Computed values

| Crystal | Space group | System | lab value | Method | Remark | Highest zone-center phonon frequency [cm-1] |
|---|---|---|---|---|---|---|
| CdHf3N4 | Pm-3m | - | - | PBEsol | without LO-TO splitting | 560 |
| InAl2PAs2 | Imm2 | at a pressure of 0.5 GPa | - | r2SCAN | without LO-TO splitting | 434 |
| B2NP | I-42d | +2% strain applied along the [100] axis | - | PBEsol | without LO-TO splitting | 915 |
| Hg4MnSe2Te3 | Imm2 | - | - | PET-OMat-S (machine-learned potential) | not the ground state; without LO-TO splitting | 181 |
| BaSi2 | P4332 | - | BaSi2 (orthorhombic, Pnma): highest zone-centre phonon = 486 cm⁻¹ (film, Raman microscopy) | r2SCAN | without LO-TO splitting | 351 |
| MgHgTe2 | I-42d | - | - | PET-OMAD-S (machine-learned potential) | without LO-TO splitting | 246 |
| YGa2AlAs4 | I-42m | - | - | PBEsol | without LO-TO splitting | 332 |
| Al3Ru2 | P-3m1 | - | - | r2SCAN | without LO-TO splitting | 371 |
| YZrInGa | F-43m | - | - | MACE-MPA-0 (machine-learned potential) | without LO-TO splitting | 139 |
| Sc5InYN7 | R3m | - | - | PBEsol | without LO-TO splitting | 626 |
| ZrCr2Mn | F-43m | constrained to the TiCr2Mn lattice | - | MACE-MPA-0 (machine-learned potential) | without LO-TO splitting | 259 |
| Hf2Ti2Al3 | P6/mmm | - | - | HISS | without LO-TO splitting | 479 |